Computed values

r2SCAN+rVV10 predicts that AcScO3 in R3m has a volume of 16.1 A^3/atom.
DD-r2SCANH predicts that MgCa<sub>4</sub>Si<sub>2</sub>N<sub>6</sub> in #70 has a DD-r²SCANH direct–fundamental gap difference E<sub>g</sub>,dir − E<sub>g</sub> of 0.39 eV.
r2SCAN gives AuNbTi in #129 a net spin moment of 0.00 Bohr magnetons per atom.
r2SCAN+rVV10 predicts that AuKTe<sub>2</sub> in #127 (gap: HSE06, wavelength: 589, thickness: 500) has a calculated Kane energy at the minimum direct band gap of 0.04 eV.
r2SCAN+rVV10 gives Ba2ZnSi2O7 in C2/c a low-frequency dielectric constant of 8.7. Measurements on it find a static permittivity of 7.5 (ceramic, microwave frequency).
PBEsol predicts that RuLaGe in #129 has an Allen–Dynes logarithmic average frequency of 11.7 meV, a London penetration depth λ<sub>L</sub> in the clean limit of 73 nm, an intrinsic coherence length ξ<sub>0</sub> of 365 nm and a λ⟨ω²⟩ of 110 meV².
r2SCAN predicts that RuSc<sub>3</sub>Y<sub>3</sub>Te<sub>2</sub> in #189 has a density of 5.68 g cm⁻³, an energy above the convex hull of competing phases of -11 meV atom⁻¹, an atomization energy per atom of 4.80 eV per atom and a DOS at the Fermi level of 0.90 per eV per atom.
DD-r2SCANH with spin-orbit coupling predicts that beta-GaS in P63/mmc has a calculated energy band gap of 2.80 eV. In the lab, GaS (P63/mmc) shows a band gap of 2.55 eV (derivative of transmittance and reflectance spectra).
r2SCAN+rVV10 gives α-molybdenum disilicide a flat-surface solar absorptance of 56 %, a localised surface plasmon Q factor (−ε<sub>1</sub>/ε<sub>2</sub>) for 1550 nm light of 0.00, a reflectance (1550 nm) of 36 % and an absolute reflectance anisotropy between polarizations at 1550 nm of 3 points.
PBE gives Nb5V8 in R3m a net spin moment of 0.00 Bohr magnetons per atom.
r2SCAN+rVV10 predicts that niobium dioxide chloride in #11 has a low-frequency dielectric constant of 11.6.
r2SCAN gives SnHf<sub>2</sub>N MAX phase a volume of 16.6 A^3/atom.
a learned potential, at 300 K with vibrations, on a structure that the potential relaxed and DFT didn't gives KTlMg2F6 in Fm-3m a volume at 300 K from a machine-learned potential including vibrational effects of 13.22 A^3/atom.
r2SCAN predicts that Hf<sub>2</sub>Ge<sub>2</sub>SbTe in #99 has a ΔE<sub>f</sub> of -0.61 eV per atom.
r2SCAN gives PaH<sub>2</sub> in #225 a largest atomic magnetic moment of 0.82 Bohr magnetons, a magnetic polarization J of 0.00 T, a magnitude of the spin polarisation of the Fermi-level density of states of 0.0 % and an E(lowest non-FM order) − E(FM) of -94 meV per magnetic atom.
optB86b-vdW predicts that LiSrSb in Pnma has a volume of 26.9 A^3/atom. In experiments on LiSrSb (Pnma), the volume is 27.29 Å³/atom (diffraction).
r2SCAN+rVV10 gives Hf3N2Cl2 in R3m a net spin moment of 0.00 Bohr magnetons per atom.
phonons alone in PBEsol, at 300 K predicts that lanthanum nickel carbide in #38 has a 300 K mean free path of conduction electrons of 2.5 nm.
r2SCAN predicts that Pd<sub>2</sub>NaH<sub>2</sub> in #139 has a volume of 13.4 A^3/atom.
r2SCAN+rVV10 gives KRbSe in #189 a ΔE<sub>f</sub> of -1.23 eV per atom.
r2SCAN predicts that LuCsGeO<sub>4</sub> in #33 has a density of 5.10 g cm⁻³, an energy above the convex hull of competing phases of 72 meV atom⁻¹ and an atomization energy per atom of 5.44 eV per atom.
r2SCAN gives Al<sub>3</sub>Ga<sub>4</sub>Ni<sub>3</sub> in #229 a volume of 14.4 A^3/atom.
r2SCAN+rVV10 predicts that AgBr<sub>5</sub>Cl<sub>4</sub> in #87 has a density of 3.66 g cm⁻³, an energy above the convex hull of competing phases of 87 meV atom⁻¹ and an atomization energy per atom of 1.72 eV per atom.
r2SCAN+rVV10 predicts that beta-tellurium dioxide has a pressure coefficient of the mean refractive index of 40.79 10⁻³ per GPa, a maximum stress-optic coefficient of 46.76 per TPa, a maximum M<sub>2</sub> (longitudinal acoustic mode) of 104.8 10⁻¹⁵ s³/kg and a max. Brillouin FOM (n⁷p²/ρv) of 1716.3 10⁻⁹ m² s/kg.
r2SCAN predicts that SrNa<sub>2</sub>GeO<sub>4</sub> in #36 has a high-frequency relative permittivity of 2.95, a frequency of the lowest-lying optic mode at the zone centre of 66 cm^-1, a highest zone-centre vibrational frequency including the LO shift of 762 cm^-1 and a mean wavenumber of the polar vibrational modes of 113 cm^-1.
PBEsol gives Pt<sub>2</sub>MgCa<sub>2</sub> in #71 an intrinsic resistivity at 300 K of 9.1 μΩ·cm.
phonons alone in PBEsol, at 300 K predicts that InAu<sub>2</sub>Lu in #225 has a 300 K mean free path of conduction electrons of 7.0 nm.
HSE06 gives Hf<sub>2</sub>Rb<sub>5</sub>Cl<sub>13</sub> in #12 a calculated energy band gap of 4.43 eV.
a calculation of effective masses (r2SCAN on HSE06's structure, without spin-orbit coupling) gives TaMg<sub>2</sub>LuO<sub>6</sub> in #146 a mean hole effective mass m<sub>h</sub>* of 3.16 m_e, an electron DOS mass of 12.65 m_e, an electron effective mass in the lightest direction of 3.19 m_e, an effective electron mass m<sub>n</sub>* in the direction of largest mass of 5.48 m_e, an energy separation to the next conduction band at the CBM of 0.20 eV and a hole DOS mass of 7.75 m_e.
PBEsol gives Bi<sub>2</sub>RbF<sub>7</sub> in #59 a low-frequency dielectric constant of 17.7.
r2SCAN+U gives FeCrO3 in R-3 a calculated min. direct gap of 1.76 eV. As measured, FeCrO3 (alloy, R-3c) has a band gap of 1.67 eV (diffuse reflectance at room temperature).
r2SCAN gives Pb<sub>2</sub>CaRaF<sub>8</sub> in #123 a net spin moment of 0.00 Bohr magnetons per atom.